In$_{2}$Ga$_{3}$P$_{4}$Sb in R3m was studied in DFT-r2SCAN, where its V/N equals 24 A^3/atom.

Within HSEsol, Cd4SSeTe2 in No. 8 is found to have a V/N of 30 A^3/atom.

Within PET-MAD-S 1.6 (machine-learned potential), Ta$_{3}$VC$_{4}$ in Pm-3m is found to have a V/N of 11 A^3/atom.

NaLiBe$_{2}$Bi$_{2}$ in P-3m1 was studied in DFT-PBEsol, where its V/N equals 21 A^3/atom.

WMoIrPt in Pmmm was studied in PET-OMAD-S (machine-learned potential), where its V/N equals 15 A^3/atom.

Ni5Cu in P4/mmm was studied in DFT-HSE06, where its V/N equals 11 A^3/atom.

Within DFT-HSE06, Ge2Si3 in Cm is found to have a V/N of 21 A^3/atom.

Within AM05, ordered Mg$_{0.5}$Cd$_{0.5}$ in P4/mmm is found to have a V/N of 21 A^3/atom. Measurements on Mg0.5Cd0.5 (Pmma) find a volume of 21.31 Å³/atom (diffraction).